First-principles data

Zr$_3$Te$_3$SSe$_2$ (space group Cm, #8) | DFT-r2SCAN (remark: doubtful: it includes the strain energy of another functional's geometry) | mixing energy relative to Zr$_3$S$_4$Se$_2$ and Zr$_3$Te$_4$Se$_2$ in the Cm structure 7.866 meV atom⁻¹
Hf$_2$SnS$_2$Se$_4$ (space group P3m1, #156), [11-20] axis strained by +2%, remaining dimensions unchanged | HSE06+D3(BJ) | calculated lowest direct bandgap 2.016 eV | E$_{strained}$ − E$_{unstrained}$ 3.805 meV atom⁻¹ | uniaxial stress (tension positive) 2.577 GPa
Na$_2$Mg$_2$Si$_2$O$_7$ (space group P-31m, #162) | DFT-PBEsol | one-third of the trace of the high-frequency dielectric tensor 2.842 | long-wavelength index of refraction (isotropic average) 1.686 | double refraction (n$_e$ − n$_o$) 0.013; vs observed: Na2Mg2Si2O7 (phase not stated): refractive index 1.641 (at 589 nm, least principal value)
NiCuTe (space group F-43m, #216), (001)-plane biaxial strain: -3% | DFT-HSE06 | calculated bandgap energy 0.00 eV
1T-HfSe$_2$, uniaxial strain ∥ [0001]: -0.5% | TPSSh | calculated bandgap energy 1.04 eV; vs observed: unstrained HfSe2 (CdI2-type layered hexagonal, P-3m1): band gap 1.22 eV (single crystal, 300 K, optical absorption)
BaSrTe2 (space group R-3m), +3% uniaxial strain along [11-20] | RS-DDH | calculated bandgap energy 2.63 eV
HfTaNbAl$_9$ (space group Fmm2, #42) | DFT-PBEsol | room-temperature resistivity 23.2 μΩ-cm
TaVWRu (space group P4mm, #99), uniaxial strain ∥ [110]: -4.5% | DFT-PBEsol (remark: without LO-TO splitting) | highest-frequency Γ mode without LO–TO splitting 301 1/cm